{"formula": "SnSi7", "sg": "I-42m", "xc": "PBEsol", "calculated Eg^dir [eV]": 0.504}
{"formula": "FeCoPt2B4", "sg": "Pm", "xc": "r2SCAN", "remark": "doubtful: it includes the strain energy of another functional's geometry", "ΔEf [eV atom⁻¹]": -0.1}
{"formula": "hexagonal InBGe", "sg": "P6₃/mmc", "xc": "PET-OMAD-S (machine-learned potential)", "compression modulus [GPa]": 64}
{"formula": "rhombohedral Cd₅Hg₂S₇", "sg": "R3m", "xc": "Stillinger-Weber (force field)", "volume [Å³ per atom]": 25}
{"formula": "trigonal MgGeN₂", "sg": "P3m1", "xc": "r2SCAN", "remark": "doubtful", "direction-averaged hole mass mh (harmonic mean) [m_0]": 0.648}
{"formula": "PbSiCSn", "sg": "P3m1", "xc": "PBE", "mass density [g/cc]": 7.158, "⟨dNN⟩ [angstrom]": 2.399, "unit-cell edge length a [angstrom]": 3.320, "unit-cell edge length c [angstrom]": 17.79, "first-shell ⟨d⟩ at the Pb site [angstrom]": 3.188}
{"formula": "PdAuAl4", "sg": "R-3m", "case": "at 10 GPa", "xc": "PBE", "unit-cell edge length a [angstrom]": 4.126, "unit-cell edge length c [angstrom]": 20.36, "mass density [g/cc]": 6.826, "⟨dNN⟩ [angstrom]": 2.503, "shortest Al–neighbor distance in the first coordination shell [angstrom]": 2.479, "longest Al–X distance (X = first-shell neighbor) [angstrom]": 2.913}
{"formula": "tetragonal NaNb₄O₅F", "sg": "P4/mmm", "case": "+2% (001) biaxial strain", "xc": "r2SCAN", "calculated band gap [eV]": 0.0}
{"formula": "hexagonal ordered Ge₀.₂₅Si₀.₇₅", "sg": "P6̄m2", "case": "+1.5% (112̄0) biaxial strain", "xc": "GFN1-xTB (tight binding)", "remark": "without LO-TO splitting", "highest optical phonon frequency at Γ [cm⁻¹]": 430, "measured": "Ge0.25Si0.75 (diamond-type random alloy, Fd-3m): highest zone-centre phonon 502 cm⁻¹ (film, 300 K, Raman scattering)"}
{"formula": "Sn2NF", "sg": "Pmn21", "case": "-3% uniaxial strain along [100]", "xc": "GW (G0W0@PBE)", "remark": "doubtful", "calculated Eg^dir [eV]": 0.382}
{"formula": "orthorhombic In₇NP₆", "sg": "Imm2", "xc": "PET-MAD-S 1.6+D3(BJ) (machine-learned potential)", "compression modulus [GPa]": 73}
{"formula": "orthorhombic Fe₁₄CoNi", "sg": "Cmmm", "xc": "EAM (force field)", "volume [Å³ per atom]": 12}
{"formula": "orthorhombic Pb₂Zr₂N₃F₃", "sg": "Pmmm", "case": "under an applied pressure of 5 GPa", "xc": "PBE", "longest F–X distance (X = first-shell neighbor) [angstrom]": 2.293, "relative change in volume ΔV/V0 [%]": -3.890}
{"formula": "SrMgH4", "sg": "Cmc21", "case": "at 6 GPa", "xc": "HSE06@PBE", "calculated band gap [eV]": 3.4}
{"formula": "monoclinic ordered Si₀.₃Ge₀.₇", "sg": "Cm", "xc": "optB88-vdW", "remark": "doubtful", "electron effective mass m* [m_0]": 0.12}
{"formula": "trigonal In₂GaP₂Sb", "sg": "P3m1", "xc": "PBE+D3(BJ)", "ΔEf [eV atom⁻¹]": -0.1}
{"formula": "InGaS2", "case": "sheet, on the lattice of InGaSe2", "xc": "PBE", "remark": "doubtful", "E_vac − E_VBM [eV]": 6.1}
{"formula": "NbWSe2Te2", "sg": "P3m1", "xc": "PBE", "remark": "doubtful", "D(E) averaged from about 0.4 eV below to about 0.4 eV above EF [states/eV per atom]": 0.476}
{"formula": "monoclinic SiO₂", "sg": "C2/c", "case": "-4.5% uniaxial deformation along [010], cell otherwise fixed", "xc": "Tersoff (force field)", "E_strained − E_unstrained [meV/atom]": 9.380, "uniaxial stress (tension positive) [GPa]": -4.181}
{"formula": "fluorite-type PtGa₂", "sg": "Fm3̄m", "xc": "r2SCAN", "volume [Å³ per atom]": 17, "measured": "volume 17.21 Å³/atom (diffraction)"}
{"formula": "tetragonal ordered Hf₀.₂₅Zr₀.₇₅O₂", "sg": "P4̄m2", "case": "-3% (001) biaxial strain", "xc": "AM05", "remark": "doubtful", "direction-averaged hole mass mh (harmonic mean) [m_0]": 1.148}
{"formula": "GaSe", "case": "freestanding sheet, biaxially strained in plane by +2.4%", "xc": "AM05", "lowest q = 0 optical phonon frequency ν_opt (minus sign if imaginary) [cm⁻¹]": 54.21}
{"formula": "orthorhombic TiSnO₄", "sg": "Pnc2", "case": "uniaxial [010] strain of -1.6%", "xc": "PBEsol", "volume [Å³ per atom]": 11}
{"formula": "cubic La₂FeVS₆", "sg": "Fm3̄m", "xc": "HSEsol", "highest spin moment of any atom [Bohr magnetons]": 3.643}
{"formula": "monoclinic Zr₂TiGeO₈", "sg": "Cm", "xc": "r2SCAN", "shortest Ti–neighbor distance in the first coordination shell [angstrom]": 1.815, "longest Ti–X distance (X = first-shell neighbor) [angstrom]": 2.366}
{"formula": "GaAlN2", "sg": "P3m1", "case": "-0.5% uniaxial strain along [1-100]", "xc": "MACE-MPA-0 (machine-learned potential)", "lowest q = 0 optical phonon frequency ν_opt (minus sign if imaginary) [cm⁻¹]": 172.8}
{"formula": "tetragonal ordered Mo₀.₅W₀.₅O₃", "sg": "P4mm", "xc": "PET-MAD-S 1.6 (machine-learned potential)", "volume [Å³ per atom]": 14}
{"formula": "monoclinic ordered Sn₀.₆Si₀.₄", "sg": "Cm", "case": "-3% (001) biaxial strain", "xc": "LAK", "calculated band gap [eV]": 0.3}
{"formula": "CdI2-type MgI₂", "sg": "P3̄m1", "case": "(0001) in-plane biaxial strain of +2.4%, no out-of-plane cell relaxation", "xc": "CHGNet 0.3.0+D3(BJ) (machine-learned potential)", "E_strained − E_unstrained [meV/atom]": 4.696, "half-trace of the in-plane stress tensor (compression negative) [GPa]": 0.949}
{"formula": "hexagonal perovskite RbNiCl₃", "case": "uniaxial [0001] strain of +2%", "xc": "PET-OMat-S+D3(BJ) (machine-learned potential)", "volume [Å³ per atom]": 24, "measured": "unstrained RbNiCl3 (P63/mmc): volume 24.74 Å³/atom (diffraction)"}
{"formula": "monoclinic ordered AlSb₀.₂₅P₀.₂₅As₀.₅", "sg": "Pm", "xc": "PBEsol+D3(BJ)", "calculated band gap [eV]": 0.5}
{"formula": "hexagonal Li₆PBi", "sg": "P6̄m2", "case": "(0001) in-plane biaxial strain of +1.5%, no out-of-plane cell relaxation", "xc": "PBE", "calculated Eg^dir [eV]": 1.067}